| formula | space group | case | theory | remark | result | measured |
|---|---|---|---|---|---|---|
| Ba3HfZrSnO9 | Amm2 | - | DFT (PBE) | - | electron effective mass m* 0.56 m0 | - |
| Sc3AlN4 | P-43m | under uniaxial strain of -0.75% in the [110] direction | r2SCAN meta-GGA | - | electron effective mass m* 0.49 m0 | - |
| In4PAs3 | Amm2 | - | SevenNet-0 (machine-learned potential) | - | formation energy per atom -0.22 eV/atom | - |
| Si7C3Ge4 | R3m | - | r2SCAN meta-GGA | - | DOS within ~0.4 eV of E_F 0.106 states/eV per atom | - |
| Hf3SnO8 | P-43m | - | PBEsol+U | - | calculated E_gap 3.76 eV | - |
| alpha-quartz silica | - | - | DFT (PBEsol) | - | bulk modulus B 30 GPa | bulk modulus 37 GPa (α-quartz) |
| KMnSb | P4/nmm | - | HSE06 hybrid DFT | - | magnetization M 0.00 Bohr magnetons per atom | - |
| MgLiBi | F-43m | - | PBEsol+SOC | without LO-TO splitting | highest-frequency Γ mode without LO–TO splitting 360 cm-1 | - |
| indium antimonide | Pmmn | (100) plane strained biaxially by +0.5% | r2SCAN meta-GGA | - | DOS within ~0.2 eV of E_F 0.603 states/eV per atom; average electron speed at the Fermi level 7.964 10⁵ m/s | - |
| SnCO4 | I-4 | - | revPBE | - | volume 13.4 Å3/atom | - |
| B1 zirconium carbide | - | - | DFT-LDA | - | elastic modulus C44 162.0 GPa; Poisson's ratio (Hill) 0.209; polycrystalline longitudinal elastic wave velocity v_l 8.414 km/s; S-wave velocity of the polycrystalline material 5.102 km/s; Debye temperature Θ_D from the average sound velocity 724.9 K | C44 160 GPa (rock salt (B1)), Poisson's ratio 0.192, longitudinal speed of sound 8.24 km/s (298 K), Debye temperature 649 K (NaCl type, calorimetric) |
| molybdenum digermanide | Pnma | uniaxial strain ∥ [001]: +3%, transverse dimensions constant | r2SCAN meta-GGA | - | mean NN distance 2.623 Å; shortest Ge–neighbor distance in the first coordination shell 2.559 Å; maximum first-shell bond length around germanium 3.118 Å | - |
| CdBrI | - | sheet, +0.8% biaxial strain in its plane | PBE0@PBE | - | calculated E_gap 4.33 eV | - |
| Ga5AlN4P2 | Cm | (001) plane strained biaxially by -1% | DFT (PBE) | - | strain energy per atom 2.168 meV per atom; half-trace of the in-plane stress tensor (compression negative) -2.408 GPa | - |
| NbV2MoS6 | R3 | - | BLYP | doubtful: it relaxed to a cell whose proportions differ from the given one's by over 8% | calculated E_gap 0.00 eV | - |
| Al3As2Sb | P3m1 | - | DFT (PBE) | - | wavenumber of the lowest-lying optical phonon at the Brillouin zone centre (negative if imaginary) 53.31 cm-1 | - |
| selenium dioxide | Pmc2_1 | (001) plane strained biaxially by -1% | PET-OMAD-S+D3(BJ) (machine-learned potential) | - | strain energy per atom 0.761 meV per atom; half-trace of the in-plane stress tensor (compression negative) -0.913 GPa | - |
| NbRu2Al | P4/mmm | - | DFT (PBEsol) | - | volume 14.6 Å3/atom | NbRu2Al (Fm-3m): volume 14.43 Å³/atom (diffraction) |
| epsilon-TiH2 | I4/mmm | +1.6% biaxial strain in the (001) plane | r2SCAN meta-GGA | - | volume 7.2 Å3/atom | unstrained TiH2 (I4/mmm): volume 7.25 Å³/atom (diffraction) |
| Na5LiSe6 | P-62m | +1.6% uniaxial strain along [001] | PBE+D3(BJ) | - | DOS within ~0.4 eV of E_F 0.264 states/eV per atom | - |
| Mn2OS | R-3m | NSP calculation | PBE+U | doubtful: it includes the strain energy of another functional's geometry | ΔE vs. FM start 4080 meV per Mn atom | - |
| yttrium dicarbide | P6/mmm | cell parameters taken from YB2 | DFT (PBEsol) | - | mean NN distance 2.156 Å; average nearest-neighbor distance at the 3-coordinate C site 1.890 Å | - |
| Ga2CS | R3m | - | MACE-MPA-0 (machine-learned potential) | - | modulus of rigidity (Hill average) 41.41 GPa; isotropic Young's modulus in the Voigt–Reuss–Hill (VRH) scheme 104.9 GPa; elastic modulus C11 160.2 GPa; elastic modulus C12 58.19 GPa; elastic modulus C13 26.07 GPa; elastic modulus C33 138.8 GPa | - |
| cobalt mononitride | F-43m | under uniaxial strain of -2.4% in the [111] direction | DFT (PBE) | - | lattice parameter a 4.241 Å; density 6.357 g cm⁻³; mean NN distance 1.819 Å; shortest Co–neighbor distance in the first coordination shell 1.819 Å; maximum first-shell bond length around cobalt 1.842 Å; mean lateral strain ε_lat 0.929 % | unstrained CoN (F-43m): a = 4.28 Å (powder, X-ray diffraction) |
| TiHfCN | P4/mmm | - | DFT (PBE) | - | volume 11.1 Å3/atom | - |
| NaFeSn2O6 | C2/c | (001) plane strained biaxially by +1.6% | r2SCAN meta-GGA | not the ground state; doubtful | orientationally averaged effective hole mass (harmonic average) 7.450 m0 | - |
| TiCoPtAl | P4mm | - | DFT (PBEsol) | - | volume 13.6 Å3/atom | - |
| RbCuGaN2 | P-4m2 | - | DFT-LDA | - | magnetization M 0.19 Bohr magnetons per atom | - |
| HfZrS4 | P-3m1 | +1.6% biaxial strain in the (0001) plane | PBE+D3(BJ) | - | volume 22.2 Å3/atom | - |
| disilicon dinitride oxide | Cmc2_1 | under uniaxial strain of -1.2% in the [010] direction | DFT (PBE) | - | wavenumber of the lowest-lying optical phonon at the Brillouin zone centre (negative if imaginary) 183.1 cm-1; relative permittivity ε_r (electronic contribution, averaged over directions) 3.368; n_avg (long-wavelength limit, mean over directions) 1.835 | unstrained Si2N2O (sinoite, Cmc21): refractive index 1.855 (at 589 nm, middle principal value) |
| MoSn3S8 | R-3m | +1.2% biaxial strain in the (0001) plane | PET-MAD-S 1.6 (machine-learned potential) | - | strain energy per atom 1.668 meV per atom; half-trace of the in-plane stress tensor (compression negative) 0.926 GPa | - |
| PtNi2Al3 | Fmm2 | - | DFT (PBEsol) | - | volume 13.3 Å3/atom | - |